Calculated properties

Ti4TaMo2Al9 [Pmmm] by LDA => V/N 15.1 Å3/atom
Cs$_{12}$BiSb$_{3}$ [Pm-3m] by PET-OMAD-S+D3(BJ) (machine-learned potential) => V/N 42.4 Å3/atom
Te$_{5}$Se [C2] by PBEsol+D3(BJ) (remark: doubtful: it relaxed to a cell whose proportions differ from the given one's by over 8%) => V/N 28.6 Å3/atom
GaSb by PET-OMat-S (machine-learned potential) => V/N 30.0 Å3/atom
PdPb2 [I4/mcm] by PET-OMAD-S (machine-learned potential) => V/N 23.0 Å3/atom; vs observed: volume 22.95 Å³/atom (diffraction)
HfTaS2Se2 [Pm] by PBE+D3(BJ) => V/N 21.1 Å3/atom
MgO by LDA => V/N 9.2 Å3/atom; vs observed: volume 9.35 Å³/atom (300 K, diffraction)
Sb2Se2Te [R3m] by MACE-MPA-0+D3(BJ) (machine-learned potential) => V/N 27.9 Å3/atom; vs observed: volume 28.79 Å³/atom (diffraction)
Si2GeSn [Pmma] by PET-OMAD-S (machine-learned potential) => V/N 23.8 Å3/atom
Ga$_{2}$NAs [R3m] by PBE => V/N 17.4 Å3/atom
ZrC [P6$_{3}$/mmc] by PBEsol => V/N 12.7 Å3/atom; vs observed: ZrC (Fm-3m): volume 12.98 Å³/atom (298 K, diffraction)
KAgSb$_{2}$S$_{4}$ [C2] by PBEsol => V/N 26.0 Å3/atom
NaLiGa$_{2}$Te$_{4}$ [I-4] by r2SCAN => V/N 32.2 Å3/atom
B1 RbF by PBEsol+D3(BJ) => V/N 21.1 Å3/atom; vs observed: volume 22.43 Å³/atom (diffraction)
cubic antiperovskite Ca$_{3}$NBi by PBE => V/N 23.8 Å3/atom; vs observed: volume 23.36 Å³/atom (diffraction)
CdGeO3 [R-3c] by r2SCAN => V/N 10.4 Å3/atom; vs observed: CdGeO3 (C2/c): volume 12.98 Å³/atom (diffraction)
AgSi4 [Fmmm] by SCC-DFTB (tight binding) => V/N 18.8 Å3/atom
CuSnO2 [P4mm] by LDA => V/N 13.6 Å3/atom
TiHfCN [P4/mmm] by PBE => V/N 11.1 Å3/atom
Ta2O5 [Pmmn] by PBEsol => V/N 13.8 Å3/atom; vs observed: Ta2O5 (Pmmm): volume 12.73 Å³/atom (diffraction)
Sc4COCl4 [P2/m] by PBE+D3(BJ) => V/N 17.3 Å3/atom
CdZn2O3 [Imm2] by PBE => V/N 13.6 Å3/atom
TiW$_{2}$NbO$_{8}$ [Pmmm] by SevenNet-l3i5 (machine-learned potential) (remark: doubtful: it relaxed to a cell whose proportions differ from the given one's by over 8%) => V/N 12.0 Å3/atom
Cs3BiAs2F18 [P-3] by PET-MAD-S 1.6 (machine-learned potential) => V/N 17.7 Å3/atom